Simulation summary

Task: estimate the PBEsol result for the (010) surface of Cs2TiF4Cl2 (C2/m) (13.7 Å film).
Answer: calculated smallest direct gap 3.296 eV

Q: What does WC give for the (110) surface plane of tetragonal Sc2FeAg (No. 123) (film thickness 8.8 Å) (remark: doubtful)?
A: The density of electronic states g(E) within roughly 0.2 eV on either side of the Fermi level is 1.041 states/eV per atom.

Task: estimate the PBEsol result for Au replacing vanadium (Au_V) in tetragonal VIr (1 in every 16 substituted).
Answer: substitution energy E_sub 1.5 eV

Q: What does r2SCAN give for a neutral vacant Nb site (VNb) (next to 4 C and 1 N) in hexagonal TiNbCN (No. 187) (supercell of 36 atoms)?
A: The avg. 1NN radial relaxation around the defect (+ outward, − inward) is 0.049 angstrom and the maximum host-atom displacement is 0.098 angstrom.

Task: estimate the rev-vdW-DF2 result for tetragonal RuRh2Ga3 (No. 123).
Answer: density of electronic states g(E) within roughly 0.2 eV on either side of the Fermi level 0.297 states/eV per atom

Q: What does HSE06 give for Ga replacing Al (GaAl) (site 1 of 3) in orthorhombic Ca2IrPt3Al4 (No. 21) (1 in every 12 substituted)?
A: The substitution energy E_sub is 0.4 eV.

Task: estimate the HSEsol result for monoclinic Cu2Ni2Zn4SiGe (No. 10).
Answer: density of electronic states g(E) within roughly 0.4 eV on either side of the Fermi level 0.199 states/eV per atom and energy relative to the composition-weighted average of CuNiZn2Ge and CuNiZn2Si in their P2/m forms -1.502 meV per atom

In the lab, undoped CrI3 (C2/m) shows an optical gap of 1.14 eV (single crystal, 300 K, transmittance and reflectance).
Task: estimate the r2SCAN+rVV10 result for neutral H in an interstitial position (H_i) in trigonal chromium(III) iodide (No. 162) (supercell of 24 atoms).
Answer: calculated max. energy gap near E_F 0.852 eV and calculated HOMO-LUMO gap 0.000 eV

Q: What does PBEsol give for orthorhombic CaNbIr2Al (No. 22)?
A: The V/N is 19 Å³ per atom.

Q: What does rMS-RPBEl give for Zr replacing Y (ZrY) in trigonal Y3Pt2Au3 (No. 157) (1 in every 9 substituted) (remark: doubtful: it includes the strain energy of another functional's geometry)?
A: The substitution energy E_sub is 0.6 eV.

Task: estimate the HSE06 result for a (10-10) surface slab of Hf2Ni4ZnIn (thickness ~7 Å, Pt replacing the outermost Ni atoms).
Answer: density of electronic states g(E) within roughly 0.2 eV on either side of the Fermi level 0.535 states/eV per atom

Task: estimate the rVV10 result for monoclinic TiSnS3Se (No. 8).
Answer: calculated band gap 0.0 eV

Task: estimate the MACE-MPA-0 (machine-learned potential) result for the (10-10) surface plane of hexagonal Y2MnGa3 (No. 194) (film thickness 14.3 Å).
Answer: surface formation energy 1.1 J/m2

Q: What does HSE06 give for the (010) surface plane of monoclinic Pd5Te (No. 12) (film thickness 4.0 Å)?
A: The WF is 4.7 eV.

Q: What does PET-OMat-S (machine-learned potential) give for the (010) surface plane of monoclinic FeSeS (No. 14) (film thickness 8.3 Å)?
A: The surface formation energy is 0.9 J/m2.

Task: estimate the r2SCAN result for neutral H in an interstitial position (H_i) in trigonal FeNiAs (No. 157) (27-atom supercell, referenced to the pure elements) (remark: not the ground state).
Answer: defect formation enthalpy ΔH_f 0.7 eV

Task: estimate the PBEsol result for a neutral vacant N site (VN) (site 4 of 6) in trigonal ZrTi4NbN6 (No. 156) (48-atom supercell, referenced to the pure elements) (remark: doubtful: the cells may differ in a second way, such as a distortion that only some of them made, so their differences needn't come from the stated change).
Answer: defect formation enthalpy ΔH_f 2.8 eV

Q: What does r2SCAN give for the (010) surface plane of monoclinic MnBSi (No. 11) (film thickness 4.3 Å) (remark: doubtful)?
A: The WF is 4.6 eV.

Q: What does r2SCAN+rVV10 give for a neutral B antisite on the Ni site (BNi) in tetragonal Cr2NiB2 (No. 127) (supercell of 40 atoms)?
A: The density of electronic states g(E) within roughly 0.4 eV on either side of the Fermi level is 0.674 states/eV per atom.

Q: What does SCAN give for tetragonal ScRh2Si2 (No. 139)?
A: The density of electronic states g(E) within roughly 0.4 eV on either side of the Fermi level is 0.388 states/eV per atom.

Task: estimate the r2SCAN result for the (001) surface plane of orthorhombic NbMoSi (No. 62) (film thickness 8.0 Å).
Answer: surface formation energy 2.5 J/m2

Q: What does r2SCAN give for Ta replacing vanadium (Ta_V) in rhombohedral Zr2V3Ir (No. 166) (1 in every 12 substituted)?
A: The density of electronic states g(E) within roughly 0.4 eV on either side of the Fermi level is 0.758 states/eV per atom.

Q: What does HLE17 give for Eu replacing Gd (EuGd) in M-type gadolinium orthotantalate (No. 15) (1 in every 4 substituted)?
A: The total magnetization of the cell is 27 μB and the maximum atom-resolved spin moment is 6.662 μB.

Q: What does PET-OMAD-S (machine-learned potential) give for orthorhombic ordered K0.6Na0.4I (No. 71)?
A: The lowest optical phonon frequency at Γ (imaginary shown as negative) is 26.48 1/cm.

Task: estimate the r2SCAN+D3(BJ) result for Sc6Cd5Si (Cmmm).
Answer: V/N 21 Å³ per atom

Task: estimate the HSE06 result for hexagonal SrNiCuSi (No. 187) (remark: doubtful: it includes the strain energy of another functional's geometry).
Answer: ΔE_f -0.4 eV atom⁻¹

Task: estimate the HSE06 result for the (101) surface of Si4C (I41/amd) (10.4 Å film) (remark: doubtful: it includes the strain energy of another functional's geometry).
Answer: surface formation energy 1.3 J/m2

Task: estimate the optPBE-vdW result for tetragonal NpCuPO (No. 129).
Answer: density of electronic states g(E) within roughly 0.2 eV on either side of the Fermi level 1.373 states/eV per atom, spin polarisation near the Fermi level 95.29 % and maximum atom-resolved spin moment 3.219 μB

Q: What does PBEsol give for Nb replacing vanadium (Nb_V) in cubic VPt3 (No. 221) (1 in every 8 substituted)?
A: The density of electronic states g(E) within roughly 0.4 eV on either side of the Fermi level is 0.984 states/eV per atom, the spin polarisation near the Fermi level is 67.10 %, the total magnetization of the cell is 9.823 μB and the maximum atom-resolved spin moment is 1.550 μB.

Task: estimate the r2SCAN result for monoclinic TiGaF5 (No. 15).
Answer: calculated HOMO-LUMO gap 1.822 eV

Q: What does SOGGA give for rhombohedral ordered Cd0.5Hg0.5O (No. 166)?
A: The calculated band gap is 0.3 eV.

Task: estimate the vdW-DF3-opt2 result for a (100) surface slab of dihafnium silicide (thickness ~10 Å, Ti replacing the outermost Hf atoms).
Answer: WF 3.4 eV